Computed values

Calculations on AgHgSI [Pmma, no. 51] (+2.4% equibiaxial strain in (001), other strain components zero) with r2SCAN (remark: doubtful) yield a hole mass (harmonic mean over directions) of 1.545 m_e. Calculations on AuS2TaO7 [Cmcm, no. 63] with r2SCAN+D3(BJ) yield a calculated smallest direct gap of 1.710 eV. With r2SCAN, we obtain for VSe [P63/mmc] (+1.6% uniaxial strain along [1-100]) (remark: not the ground state) a volume of 19 Å³/atom. Measurements on unstrained VSe (P63/mmc) find a volume of 16.59 Å³/atom (diffraction). Calculations on Pt2Ni3Pb4 [P3m1] (-1.5% biaxial strain in the (0001) plane) with PBEsol yield a volume of 18 Å³/atom. Calculations on Ca2Pd3As [R-3m, no. 166] with PET-OMat-S (machine-learned potential) yield a shear modulus (Hill average) of 23.35 GPa, a Young's modulus (Hill average) of 63.96 GPa, an elastic constant C11 of 122.2 GPa, an elastic constant C12 of 51.18 GPa, an elastic constant C13 of 68.74 GPa and an elastic constant C33 of 115.2 GPa. Calculations on In7GaSe4S4 [P3m1, no. 156] (-1.5% [0001] uniaxial strain) with HSE06+D3 yield a calculated band gap of 1.4 eV. With MVS, we obtain for HgSnSe [R3m, no. 160] a hole mass (harmonic mean over directions) of 0.576 m_e. With SCAN+rVV10, we obtain for BiInS3 [R3m] (on the lattice of BiInSe3) a mean electron mass of 0.28 m_e. With HSE12, we obtain for NaFeO3 [R-3] a net moment of 0.0 μB/atom. Calculations on cubic spinel Ge3N4 with PBEsol yield a mean electron mass of 0.40 m_e. Calculations on NiSi [C2/m, no. 12] with r2SCAN+SOC yield a volume of 12 Å³/atom. In the lab, NiSi (Pnma) shows a volume of 12.15 Å³/atom (diffraction). With HSE06, we obtain for tetragonal BaTiO3 [P4mm, no. 99] a calculated band gap of 3.3 eV. As measured, it has a band gap of 3.26 eV (tetragonal, 298 K). Calculations on La2Pt2Pd2P3 [I-4m2, no. 119] with r2SCAN yield an energy of formation of -1.3 eV/atom. With mBEEF, we obtain for MnCoB2 [Pmc21, no. 26] (remark: doubtful: it includes the strain energy of another functional's geometry) an energy of formation of -0.3 eV/atom. Calculations on Sr2LaFe3O9 [P-3m1] with HSE12s yield a net moment of 0.9 μB/atom. With TASK, we obtain for Na2MnSnSe4 [I-4] a largest spin moment on one atom of 4.465 μB. With RPA@r2SCAN, we obtain for Pt2Te [P63/mmc, no. 194] an energy of formation of -0.2 eV/atom. With LDA, we obtain for C10Cl4N4S4 [P21/c] (remark: doubtful) a mean electron mass of 4.44 m_e. With PBEsol, we obtain for Na2WBr6 [Fm-3m, no. 225] a volume of 28 Å³/atom. With PBEsol+SOC, we obtain for CrMoN2 [P4/mmm] (at 3 GPa) a net moment of 0.5 μB/atom. Calculations on Ba3AsClBr2 [P4/mmm, no. 123] with r2SCAN yield a bulk modulus of 28 GPa. With PBEsol, we obtain for NiCu2In3 [P3m1, no. 156] a density of 8.189 g/cm³, a mean distance to the nearest neighbour of 2.553 Å, a lattice constant a of 3.331 Å, a lattice constant c of 11.19 Å and a mean distance from the Cu site to its 12 nearest neighbours of 2.953 Å. With r2SCAN, we obtain for PbCd2ZnSe4 [P1, no. 1] (P1 site ordering, fraction of unlike pairs = 58%) a hole mass (harmonic mean over directions) of 0.736 m_e and an energy relative to the Cm order with 46% unlike pairs of -9.622 meV/atom. Calculations on TaSi5CGe5 [P3m1, no. 156] with MS0 yield a density of states within about 0.4 eV of the Fermi level of 0.361 states/eV per atom.